r²SCAN gives AgCl (Pm-3m) an electronic part of the relative permittivity (εel) of 5.08, a minimum optical vibrational frequency of 71 cm⁻¹, a highest Γ-point phonon frequency including LO–TO splitting of 164 cm⁻¹ and a ν(Ag) with the other atoms fixed of 55 cm⁻¹. When AgCl (Fm-3m) is measured, the electronic permittivity is 3.92 (298 K).
GGA-PBEsol predicts that Bi2HgSe2Cl4 (C2/m) has an electronic part of the relative permittivity (εel) of 7.21, a lowest optical phonon frequency ω_opt(Γ) of 30 cm⁻¹, a highest Γ-point phonon frequency including LO–TO splitting of 249 cm⁻¹ and an average frequency ω_avg of the polar lattice vibrations of 53 cm⁻¹.
r²SCAN predicts that Ba2CaBr6 (P-62m) has an electronic part of the relative permittivity (εel) of 3.60, a minimum optical vibrational frequency of 60 cm⁻¹ and a highest phonon frequency of 191 cm⁻¹.
r²SCAN predicts that Cs2NaAsO4 (P21/m) has an electronic part of the relative permittivity (εel) of 2.75, a lowest optical phonon frequency ω_opt(Γ) of 41 cm⁻¹, a highest Γ-point phonon frequency including LO–TO splitting of 836 cm⁻¹ and an average frequency ω_avg of the polar lattice vibrations of 97 cm⁻¹.
r²SCAN gives HgSb2S4 (C2/m) an electronic part of the relative permittivity (εel) of 8.38, a lowest optical phonon frequency ω_opt(Γ) of 12 cm⁻¹, a highest Γ-point phonon frequency including LO–TO splitting of 373 cm⁻¹ and a combined spectral width of the hyperbolic regions of 253 cm⁻¹.
r²SCAN gives pyrite-type SiN2 an electronic part of the relative permittivity (εel) of 5.20, a lowest optical phonon frequency ω_opt(Γ) of 419 cm⁻¹, a highest Γ-point phonon frequency including LO–TO splitting of 1020 cm⁻¹ and a Pekar factor 1/ε∞ − 1/ε_0 of 0.0984.
r²SCAN gives Sb3S4Cl (P21) an electronic part of the relative permittivity (εel) of 9.37.
r²SCAN predicts that Cs2NaAlP2 (Ibam) has an electronic part of the relative permittivity (εel) of 5.65, a minimum optical vibrational frequency of 52 cm⁻¹, a highest Γ-point phonon frequency including LO–TO splitting of 387 cm⁻¹ and a ν(Na) for oscillation in unison with its own images of 180 cm⁻¹.
r²SCAN predicts that GeCl3 (R-3) has an electronic part of the relative permittivity (εel) of 2.72.
r²SCAN predicts that LiBaP (P-6m2) has an electronic part of the relative permittivity (εel) of 7.67, a minimum optical vibrational frequency of 113 cm⁻¹, a highest Γ-point phonon frequency including LO–TO splitting of 412 cm⁻¹ and a ν(Li) for oscillation in unison with its own images of 346 cm⁻¹.
r²SCAN gives ThTiO4 (I4_1/a) an electronic part of the relative permittivity (εel) of 4.80, a lowest optical phonon frequency ω_opt(Γ) of 112 cm⁻¹, a highest Γ-point phonon frequency including LO–TO splitting of 812 cm⁻¹ and an average frequency ω_avg of the polar lattice vibrations of 190 cm⁻¹.
r²SCAN gives Na3VO4 (P-421c) an electronic part of the relative permittivity (εel) of 2.72, a minimum optical vibrational frequency of 35 cm⁻¹, a highest Γ-point phonon frequency including LO–TO splitting of 922 cm⁻¹ and a Pekar factor 1/ε∞ − 1/ε_0 of 0.236.
r²SCAN predicts that NaVO3 (R3m) has an electronic part of the relative permittivity (εel) of 5.15, a minimum optical vibrational frequency of 149 cm⁻¹, a highest Γ-point phonon frequency including LO–TO splitting of 936 cm⁻¹ and a ν(Na) for oscillation in unison with its own images of 155 cm⁻¹.
r²SCAN gives CsLuS2 (R-3m) an electronic part of the relative permittivity (εel) of 4.70, a minimum optical vibrational frequency of 56 cm⁻¹ and a highest phonon frequency of 291 cm⁻¹.
r²SCAN gives Ag2Te3 (P2_12_12) an electronic part of the relative permittivity (εel) of 17.01.
HSE predicts that TlBF4 (I4_1/amd) has an electronic part of the relative permittivity (εel) of 2.17, a lowest optical phonon frequency ω_opt(Γ) of 19 cm⁻¹ and a highest Γ-point phonon frequency including LO–TO splitting of 1153 cm⁻¹.
r²SCAN gives BiB3O6 (C2) an electronic part of the relative permittivity (εel) of 3.85. As measured, it has an electronic permittivity of 3.3 (monoclinic, single crystal, along c, 300 K, polarized IR reflectivity).
r²SCAN gives RbCl5 (Cm) an electronic part of the relative permittivity (εel) of 3.07.
r²SCAN gives Cs2Na3(CN2)2(N3) (Cm) an electronic part of the relative permittivity (εel) of 2.69, a minimum optical vibrational frequency of 36 cm⁻¹, a highest Γ-point phonon frequency including LO–TO splitting of 2167 cm⁻¹ and a ν(Na) for oscillation in unison with its own images of 191 cm⁻¹.
r²SCAN gives Na4LiIO6 (C2/m) an electronic part of the relative permittivity (εel) of 2.76, a minimum optical vibrational frequency of 153 cm⁻¹, a highest Γ-point phonon frequency including LO–TO splitting of 734 cm⁻¹ and a Pekar factor 1/ε∞ − 1/ε_0 of 0.223.
r²SCAN predicts that PbLa2S4 (I-42d) has an electronic part of the relative permittivity (εel) of 8.42.
r²SCAN predicts that CsKHfO3 (I4mm) has an electronic part of the relative permittivity (εel) of 3.30, a lowest optical phonon frequency ω_opt(Γ) of 74 cm⁻¹, a highest Γ-point phonon frequency including LO–TO splitting of 748 cm⁻¹, an average frequency ω_avg of the polar lattice vibrations of 168 cm⁻¹ and an ionic dielectric constant ε_ion of 6.9.
r²SCAN gives TlPb2SbTe4 (Cmmm) an electronic part of the relative permittivity (εel) of 26.86.
r²SCAN predicts that RuAsP (Pmn2_1) has an electronic part of the relative permittivity (εel) of 18.57.